DFT results

| formula | space group | system | functional | remark | result | observed |
|---|---|---|---|---|---|---|
| delta-titanium dihydride | No. 225 | - | OFR2 | - | formation enthalpy -0.5 eV per atom | formation enthalpy -144.4 kJ/mol (powder, experimental value quoted from a compilation) |
| Ru2TiSi | Fm-3m | - | AM05 | - | formation enthalpy -0.9 eV per atom | - |
| rock-salt BaSe | Fm-3m | - | r2SCAN+rVV10 | - | high-frequency dielectric constant 4.83 | electronic permittivity 4.97 (rock-salt) |
| covellite copper monosulfide | No. 194 | - | r2SCAN+D4 | - | net spin moment 0.0 μ_B/atom | - |
| Ba$_{5}$Nb$_{4}$O$_{15}$ | No. 164 | r2SCAN-optimized structure | HSE06 with spin-orbit coupling | - | calculated minimum direct band gap 4.16 eV | smallest direct gap 3.9 eV (powder, diffuse reflectance) |
| eskolaite (chromium(III) oxide) | - | - | PBE | the highest polar mode's | frequency of the q = 0 transverse optical mode 587 cm⁻¹ | - |
| barite-type barium chromate | - | - | r2SCAN+D4 | - | G (polycrystalline average) 15.7 GPa; Young's modulus (isotropic average) 43.3 GPa; isotropic Poisson's ratio 0.373; C$_{11}$ 95.4 GPa; C$_{12}$ 51.2 GPa; C$_{13}$ 39.1 GPa | - |
| tungsten oxide tetrafluoride | No. 2 | - | LAK | - | cell parameter a 4.910 Å; length of lattice vector b 8.507 Å; lattice parameter c 8.524 Å; interaxial angle alpha 112.75 degrees; angle between the a and c axes 94.41 degrees; γ 94.56 degrees | - |